Simulation summary

According to PBE0, EuCd2P2 (space group P-3m1) has a magnetization M of 1.40 Bohr magnetons per atom. In experiments on EuCd2P2 (P-3m1), the saturation moment per atom is 1.38 μB (trigonal CaAl2Si2-type, 1.8 K, magnetometry). According to B3LYP, dwornikite (NiSO4·H2O) (remark: in its own antiferromagnetic order) has a magnetization M of 0.00 Bohr magnetons per atom. According to PBEsol, MAX-phase V2GeC has a magnetization M of 0.00 Bohr magnetons per atom. At the rev-vdW-DF2 level, cubic TiNiSb (space group F-43m, No. 216) shows a magnetization M of 0.00 Bohr magnetons per atom. According to r2SCAN0, hexagonal La5Ge3 (space group P63/mcm, No. 193) has a magnetization M of 0.19 Bohr magnetons per atom. According to LDA, alpha-samarium metal (space group R-3m, No. 166) (remark: 4f moments left out) has a magnetization M of 0.00 Bohr magnetons per atom. According to HSE06+D3, gadolinium orthoferrite (GdFeO3) (remark: in its own antiferromagnetic order) has a magnetization M of 0.00 Bohr magnetons per atom. When it is measured, the saturation moment per atom is 0.0098 μB (orthoferrite, in a saturating field, weak ferromagnetic moment of canted antiferromagnet). According to optB88-vdW, CaIrO3 (space group Cmcm) (remark: in its own antiferromagnetic order) has a magnetization M of 0.00 Bohr magnetons per atom. In experiments on it, the saturation moment per atom is 0.008 μB (polycrystal, 5 K, SQUID magnetometry). At the SCAN level, monoclinic hexavanadium tridecaoxide (space group C2/m, No. 12) shows a magnetization M of 0.21 Bohr magnetons per atom. According to vdW-DF-cx, olivine cobalt(II) orthosilicate (remark: in its own antiferromagnetic order) has a magnetization M of 0.00 Bohr magnetons per atom. According to RPBE, monoclinic TaNi3 (space group P21/m, No. 11) has a magnetization M of 0.00 Bohr magnetons per atom. At the r2SCAN+D3 level, YNi2B2C (space group I4/mmm) shows a magnetization M of 0.00 Bohr magnetons per atom. At the BLYP level, monoclinic manganese(II) tungstate (space group P2/c, No. 13) (remark: in its own antiferromagnetic order) shows a magnetization M of 0.00 Bohr magnetons per atom. According to r2SCAN0, hexagonal Mn3Sn (space group P63/mmc, No. 194) (remark: in its own antiferromagnetic order) has a magnetization M of 0.00 Bohr magnetons per atom. According to revPBE+D3, tetragonal Mn2B (space group I4/mcm) (remark: in its own antiferromagnetic order) has a magnetization M of 0.00 Bohr magnetons per atom. At the HSEsol level, Cr2GeC MAX phase (space group P63/mmc) (remark: in its own antiferromagnetic order) shows a magnetization M of 0.00 Bohr magnetons per atom. At the revPBE level, CsMnBr3 (space group P63/mmc) (remark: in its own antiferromagnetic order) shows a magnetization M of 0.00 Bohr magnetons per atom. At the PBE0 level, La4FeSb2Se10 (space group Pbcm) (remark: in its own antiferromagnetic order) shows a magnetization M of 0.00 Bohr magnetons per atom. According to HSE06+D3, hcp scandium (space group P63/mmc, No. 194) has a magnetization M of 0.71 Bohr magnetons per atom. According to r2SCAN0, tetragonal Mn3Ta2O8 (space group I41/a, No. 88) (remark: in its own antiferromagnetic order) has a magnetization M of 0.00 Bohr magnetons per atom. According to vdW-DF3-opt2, Cu3Au-type ScPt3 has a magnetization M of 0.00 Bohr magnetons per atom. According to r2SCAN+rVV10, orthorhombic EuGa2Se4 (space group Fddd, No. 70) has a magnetization M of 0.00 Bohr magnetons per atom. At the LAK level, Ni2HfGa (space group Fm-3m) shows a magnetization M of 0.00 Bohr magnetons per atom. According to rVV10, C15 Laves phase CeIr2 has a magnetization M of 0.00 Bohr magnetons per atom. At the HSEsol level, GaV4S8 (space group F-43m) shows a magnetization M of 0.54 Bohr magnetons per atom. In experiments on it, the saturation moment per atom is 0.062 μB. At the PBE0 level, monoclinic europium(III) phosphate (space group P21/c, No. 14) shows a magnetization M of 1.00 Bohr magnetons per atom. According to AM05, cubic Co2FeGa (space group Fm-3m, No. 225) has a magnetization M of 1.24 Bohr magnetons per atom. In the lab, it shows a saturation moment per atom of 1.3 μB (low temperature compared to Tc, SQUID magnetometry). According to HSE06, BaSm2CuO5 (space group Pnma) (remark: in its own antiferromagnetic order; 4f moments left out) has a magnetization M of 0.00 Bohr magnetons per atom. According to vdW-DF2, ilmenite ferrous titanate has a magnetization M of 0.80 Bohr magnetons per atom. At the vdW-DF-cx level, Mn7SiO12 (space group I41/acd) shows a magnetization M of 0.00 Bohr magnetons per atom. At the HSEsol level, paramelaconite (Cu4O3) (remark: in its own antiferromagnetic order) shows a magnetization M of 0.00 Bohr magnetons per atom. According to HSE06+D3, ThRh3 (space group Pm-3m) has a magnetization M of 0.00 Bohr magnetons per atom.